DFT results

[vdW-DF-C09] monoclinic CaZrHf2O7 in C2, monoclinic, -1% equibiaxial strain in (001): calculated min. direct gap = 4.702 eV
[r²SCAN] V2AlC MAX phase, -1.5% equibiaxial strain in (10-10): calculated energy band gap = 0.00 eV; vs experiment: unstrained V2AlC (MAX phase, P63/mmc): band gap = 0 eV (a metal, no gap)
[HSE] tetragonal Rh3Cu in P4/mmm, tetragonal (remark: doubtful): average electron speed at the Fermi level = 5.991 10⁵ m/s
[r²SCAN] tetragonal Co2ZrGe2 in I4/mmm, tetragonal: volume = 14.4 Å^3/atom
[r2SCAN+D4] rhombohedral In5As2Sb3 in R3m, rhombohedral: formation energy = -0.26 eV per atom
[r²SCAN] tetragonal Ti4PtAg in P4/mmm, tetragonal: formation energy = -0.39 eV per atom
[PBEsol+D3(BJ)] chalcopyrite MgSiP2, 1.5 GPa: volume = 19.8 Å^3/atom; vs experiment: MgSiP2 (I-42d) at ambient pressure: volume = 20.65 Å³/atom (diffraction)
[HSE] hexagonal YRh in P63/mmc, hexagonal: formation energy = -0.95 eV per atom; vs experiment: YRh (Pm-3m): formation enthalpy = -152 kJ/mol
[r²SCAN] orthorhombic Nb3V2 in Fmmm, orthorhombic (remark: doubtful: it relaxed to a cell whose proportions differ from the given one's by over 8%): electronic DOS in a window of about ±0.4 eV centered on the Fermi energy = 1.408 states/eV per atom, frequency of the highest optical mode at Γ in the computed cell = 238.4 1/cm
[HSE03+SOC] monoclinic Sr2Ta2O7 in C2/m, monoclinic, lattice parameters set to Ca2Ta2O7 values: calculated min. direct gap = 6.033 eV; vs experiment: unstrained Sr2Ta2O7 (Cmcm): band gap = 4.6 eV (powder)
[RPA@r2SCAN] rhombohedral KRhS2 in R-3m, rhombohedral: formation energy = -0.97 eV per atom
[HSE] NaY2AgSe4 in P2/m, at 3 GPa: calculated energy band gap = 2.37 eV
[RS-DDH] hexagonal Zn4InGaO7 in P63/mmc, hexagonal, +3% [1-100] uniaxial strain: calculated min. direct gap = 3.326 eV
[HSE] rhombohedral Ca2Rh3As in R-3m, rhombohedral, -1% equibiaxial strain in (0001): volume = 17.2 Å^3/atom
[r²SCAN] tetragonal BaZnGaSi2 in I-4m2, tetragonal: theoretical density = 5.196 g cm⁻³, mean nearest-neighbor separation = 2.698 angstrom, length of lattice vector a = 4.630 angstrom, unit-cell edge length c = 9.798 angstrom, average distance from the Ga site to its 4 nearest neighbors = 2.622 angstrom
[r²SCAN] tetragonal Li2AgSbS4 in I-42m, tetragonal: lowest zone-centre optic mode frequency (negative when imaginary) = 53.00 1/cm, relative permittivity εr (electronic contribution, averaged over directions) = 5.345, n_avg (long-wavelength limit, mean over directions) = 2.312
[PET-OMat-S (machine-learned potential)] rhombohedral Sr2Au3Si in R-3m, rhombohedral: volume = 22.8 Å^3/atom
[BEEF-vdW] cubic TaCu3 in Fm-3m, cubic: formation energy = 0.16 eV per atom
[v2-sregTM] Sn4S2SeTe in P4mm, on the lattice of Pb4S2SeTe: calculated energy band gap = 0.30 eV
[AM05] SrScIn in P4/nmm: electronic DOS in a window of about ±0.2 eV centered on the Fermi energy = 0.626 states/eV per atom
[PET-OMat-S (machine-learned potential)] rhombohedral Ca2Rh3Zn in R-3m, rhombohedral: formation energy = -0.46 eV per atom
[r²SCAN] rhombohedral BaHfP2 in R-3m, rhombohedral: volume = 24.5 Å^3/atom
[PBE0-1/3] LiBa2AgP2 in P-6m2: calculated energy band gap = 2.24 eV
[WC] C38-type MnGeAl: electronic DOS in a window of about ±0.2 eV centered on the Fermi energy = 0.557 states/eV per atom